tetragonal Ca2ZnAs2 (I4/mmm, tetragonal) | PBEsol+D3(BJ) | formation energy per atom -0.77 eV per atom
GaBAs2 (P-4m2) | PBEsol (remark: doubtful) | total (electronic + ionic) dielectric constant 14.5
cadmium(II) telluride | B3PW91 | calculated VBM–CBM gap 1.87 eV; vs observed: band gap 1.45 eV (bulk)
rock-salt CsF (Fm-3m) | r²SCAN | calculated VBM–CBM gap 6.17 eV; vs observed: band gap 9.9 eV